Simulation summary

- LuNbS₂O₂ [C2, monoclinic]: hybrid DFT (HSE06) calculated electronic band gap 1.57 eV
- Ta3NbN2 [P3m1]: HSEsol+SOC calculated electronic band gap 0.00 eV
- SiO₂ [C2, monoclinic], ε = +1.5% along [100], all other strain components zero: PBE0 calculated electronic band gap 8.26 eV [expt.: unstrained SiO2 (quartz, P3121): band gap 9.0 eV (approximate)]
- beta-Ga₂O₃ [C2/m, monoclinic], +1.2% (100) biaxial strain: B3PW91 calculated electronic band gap 4.33 eV [expt.: unstrained Ga2O3 (C2/m): band gap 4.9 eV (direct)]
- SrBiAsO₆ [P312, trigonal]: hybrid DFT (HSE06) calculated electronic band gap 3.40 eV
- HfCu₂Zn [P4/mmm, tetragonal]: DFT (LDA) calculated electronic band gap 0.00 eV
- Li₂Al₂SSe₃ [C2, monoclinic]: DFT (LDA) calculated electronic band gap 2.96 eV
- Lu₃ScC₂F₄ [Cm, monoclinic]: WC calculated electronic band gap 0.86 eV
- Zn₅SSe₃Te [R3m, rhombohedral]: DFT (LDA) calculated electronic band gap 0.18 eV
- Ti2AlN [P63/mmc], +2% uniaxial strain along [1-100]: hybrid DFT (HSE06) calculated electronic band gap 0.00 eV [expt.: unstrained Ti2AlN (MAX phase, P63/mmc): band gap 0 eV (a metal, no gap)]
- Ga₅NP₄ [I4̄, tetragonal]: RS-DDH calculated electronic band gap 2.16 eV
- SrCaZnGa [Amm2, orthorhombic]: HISS calculated electronic band gap 0.00 eV
- 2H-MoTe2 [P63/mmc]: hybrid DFT (HSE06) calculated electronic band gap 1.13 eV [expt.: band gap 0.86 eV (2H, 300 K, near-infrared transmission in diamond anvil cell)]
- MoAl [P6₃/mmc, hexagonal]: hybrid DFT (HSE06) calculated electronic band gap 0.00 eV
- In₆Te₅S [Cm, monoclinic]: HSE06+D3(BJ) calculated electronic band gap 1.04 eV
- Ta2O5 [Cmmm], +5.4% shear strain between [100] and [010]: hybrid DFT (HSE06) calculated electronic band gap 3.79 eV [expt.: unstrained Ta2O5 (phase not stated): band gap 4.2 eV (300 K)]
- HfZrSnS₆ [P312, trigonal]: HSE06+D3(BJ) calculated electronic band gap 1.01 eV
- B₃N₂As [I4̄m2, tetragonal], +0.75% [110] uniaxial strain: LMBJ calculated electronic band gap 1.54 eV
- Y₂W₂Se₉ [P1̄, triclinic]: hybrid DFT (HSE06) calculated electronic band gap 0.63 eV
- HfPt₂Cu [P4/mmm, tetragonal]: hybrid DFT (HSE06) calculated electronic band gap 0.00 eV
- ZrGeO₄ [C2/m, monoclinic], keeping the TiGeO₄ lattice: DFT (r2SCAN) calculated electronic band gap 4.08 eV
- TaV₂SiC₄ [P3m1, trigonal], -2% (101̄0) biaxial strain: hybrid DFT (HSE06) calculated electronic band gap 0.00 eV
- rocksalt NaBr [Fm3̄m, cubic], shear strain of +1.12% between the [110] and [001] directions: r²SCAN+D3(BJ)-ATM calculated electronic band gap 5.04 eV [expt.: unstrained NaBr (Fm-3m): band gap 7.1 eV]
- BiSeBr [P6₃mc, hexagonal], +1.5% (0001) biaxial strain: RS-DDH+SOC calculated electronic band gap 1.17 eV [expt.: unstrained BiSeBr (Pnma): optical gap 1.5 eV (light polarised E parallel to c)]